Computed values

Task: estimate the GGA-PBEsol result for Ag3Au3O4 [R-3m] (+2.4% uniaxial strain along [0001]).
Answer: average volume per atom 16.2 Å³ per atom

Q: What does PET-OMat-S (machine-learned potential) give for Ba2IrPdIn4 [Amm2]?
A: The average volume per atom is 27.5 Å³ per atom.

Measurements on Sr3SiO (Pnma) find a volume of 25.54 Å³/atom (diffraction).
Task: estimate the DFT-LDA result for cubic antiperovskite Sr3SiO [Pm-3m, cubic].
Answer: average volume per atom 24.1 Å³ per atom

Task: estimate the SevenNet-0 (machine-learned potential) result for tetragonal SrCuSb [P4/nmm, tetragonal].
Answer: average volume per atom 25.8 Å³ per atom

Task: estimate the DFT-LDA result for cubic FeNi2Ge [Fm-3m, cubic].
Answer: average volume per atom 11.1 Å³ per atom

Task: estimate the MS2 result for tetragonal Mn2RuGa [P4/mmm, tetragonal] (remark: not the ground state).
Answer: average volume per atom 12.6 Å³ per atom

Q: What does GGA-PBEsol give for Ag2CdZrSSe3 [Amm2]?
A: The average volume per atom is 26.2 Å³ per atom.

Task: estimate the HSE result for rhombohedral B2AsBi [R3m, rhombohedral].
Answer: average volume per atom 16.8 Å³ per atom

In experiments on PuSn3 (Pm-3m), the volume is 24.81 Å³/atom (diffraction).
Task: estimate the HSE result for cubic PuSn3 [Pm-3m, cubic] (remark: not the ground state).
Answer: average volume per atom 25.3 Å³ per atom

Task: estimate the r²SCAN result for orthorhombic BaSr3O3 [Imm2, orthorhombic] (ε_biax = +1% in the (001) plane).
Answer: average volume per atom 27.9 Å³ per atom

Task: estimate the GGA-PBEsol result for trigonal ordered Cd0.5Mg0.5Se [P3m1, trigonal].
Answer: average volume per atom 27.2 Å³ per atom

Task: estimate the r²SCAN result for LiHfPtGa [F-43m].
Answer: average volume per atom 15.3 Å³ per atom

Q: What does SevenNet-0 (machine-learned potential) give for Pb2SnZnTe4 [R-3m]?
A: The average volume per atom is 31.6 Å³ per atom.

Q: What does GGA-PBEsol give for tetragonal Lu2Pt2In [P4/mbm, tetragonal]?
A: The average volume per atom is 20.4 Å³ per atom.

Q: What does SevenNet-l3i5 (machine-learned potential) give for ZrCr4Co [P4/mmm]?
A: The average volume per atom is 13.5 Å³ per atom.

Q: What does rev-vdW-DF2 give for HfSn2Te6 [C2/m]?
A: The average volume per atom is 31.2 Å³ per atom.

Q: What does HSE give for Cu4Si2TeSe5 [Cm]?
A: The average volume per atom is 21.9 Å³ per atom.

Task: estimate the r²SCAN result for In4GaAsSb4 [Imm2].
Answer: average volume per atom 32.6 Å³ per atom

Q: What does r²SCAN give for tetragonal Sc3CuO [P4/mbm, tetragonal]?
A: The average volume per atom is 16.2 Å³ per atom.

Q: What does MACE-MPA-0 (machine-learned potential) give for KRuS3 [R-3m]?
A: The average volume per atom is 24.0 Å³ per atom.

Q: What does PET-OMat-S (machine-learned potential) give for orthorhombic SrAuIn [Pnma, orthorhombic]?
A: The average volume per atom is 27.0 Å³ per atom.

Task: estimate the HSE result for hexagonal Ti6RuGa2 [P-62m, hexagonal].
Answer: average volume per atom 16.2 Å³ per atom

Task: estimate the r²SCAN result for monoclinic HfScCu2Si2 [P21/m, monoclinic] (ε_biax = -1.2% in the (100) plane).
Answer: average volume per atom 15.0 Å³ per atom

Task: estimate the MACE-MPA-0 (machine-learned potential) result for orthorhombic WRh2Co [Cmcm, orthorhombic].
Answer: average volume per atom 13.6 Å³ per atom

Task: estimate the r²SCAN result for Hf5Pt3 [P-4m2].
Answer: average volume per atom 18.5 Å³ per atom

Q: What does GGA-PBEsol give for rhombohedral PbZnTe2 [R-3m, rhombohedral]?
A: The average volume per atom is 27.4 Å³ per atom.

Task: estimate the r²SCAN result for tetragonal ordered PbZr0.75Ti0.25O3 [P4/mmm, tetragonal] (at a pressure of 2 GPa).
Answer: average volume per atom 13.7 Å³ per atom

Task: estimate the r²SCAN result for Cs2NaNbOF5 [I4mm] (+0.5% uniaxial strain along [110]).
Answer: average volume per atom 17.4 Å³ per atom

Task: estimate the r²SCAN result for tetragonal Cu2Al5 [I4/mmm, tetragonal] (ε_biax = -0.75% in the (100) plane).
Answer: average volume per atom 14.3 Å³ per atom

When unstrained SnO2 (P42/mnm) is measured, the volume is 11.91 Å³/atom (diffraction).
Q: What does HISS give for rutile tin dioxide (-0.8% strain applied along the [110] axis)?
A: The average volume per atom is 11.7 Å³ per atom.

Task: estimate the MACE-MPA-0 (machine-learned potential) result for Co2Pd6Ni [Fmmm].
Answer: average volume per atom 14.1 Å³ per atom

Task: estimate the MEAM (force field) result for orthorhombic Cr6FeNi5 [Immm, orthorhombic].
Answer: average volume per atom 11.5 Å³ per atom